Simulation summary

With GW (G0W0 from HSE06), we obtain for potassium tantalum arsenide (KTaAs2) [I-42d] (under biaxial strain of +1.6% in the (001) plane) a calculated band gap of 1.19 eV.

With vdW-DF3-opt2, we obtain for hafnium aluminum nitride (Hf3AlN2) [Immm] a calculated band gap of 0.00 eV.

With HISS, we obtain for the Ti-Ru-Al compound TiRuAl6 [P4/mmm] a calculated band gap of 0.00 eV.

Calculations on TlBiSTe [R3m] (in the unit cell of KBiSTe) with hybrid DFT (HSE06) yield a calculated band gap of 1.03 eV.

With hybrid DFT (HSE06), we obtain for SrMg2AsP [P3m1] (3 + 3 superlattice) a calculated band gap of 1.92 eV.

Calculations on GaSb6P2As5 [R3m] with SCAN+rVV10 yield a calculated band gap of 0.00 eV.

With DFT (PBEsol), we obtain for NaBaBO3 [C2/m] a calculated band gap of 3.86 eV.

Calculations on cesium copper selenide (CsCuSe) [Cmcm] (uniaxially strained by +2.4% along [100]) with hybrid DFT (HSE06) yield a calculated band gap of 2.73 eV.

With hybrid DFT (HSE06), we obtain for CaMgPH [R-3m] (ε_biax = +2% in the (11-20) plane, all other strains zero) a calculated band gap of 2.10 eV.

With DFT (LDA), we obtain for ScIn2AlO6 [C2/m] a calculated band gap of 1.78 eV.

Calculations on Li2ThGeSe4 [P2/m] (in the unit cell of Li2ThSnSe4) with hybrid DFT (HSE06) yield a calculated band gap of 1.93 eV.

With HSEsol, we obtain for Sn3S5Se [P31m] (under biaxial strain of +0.75% in the (0001) plane) a calculated band gap of 1.98 eV.

With hybrid DFT (HSE06), we obtain for ordered Cs0.25K0.75H [I4/mmm] (under biaxial strain of +1.6% in the (001) plane) a calculated band gap of 3.60 eV.

Calculations on Cu3VS2Te2 [Cmm2] with M06 yield a calculated band gap of 1.93 eV.

Calculations on Ga2AlInAs3Sb [Cm] (under biaxial strain of +1% in the (100) plane) with hybrid DFT (HSE06) yield a calculated band gap of 0.83 eV.

Calculations on gallium(III) sulfide [Imm2] (under biaxial strain of +1% in the (001) plane) with evGW0@r2SCAN yield a calculated band gap of 3.21 eV. In the lab, unstrained Ga2S3 (monoclinic, Cc) shows a band gap of 3.05 eV (single crystal, 300 K, thermoreflectance).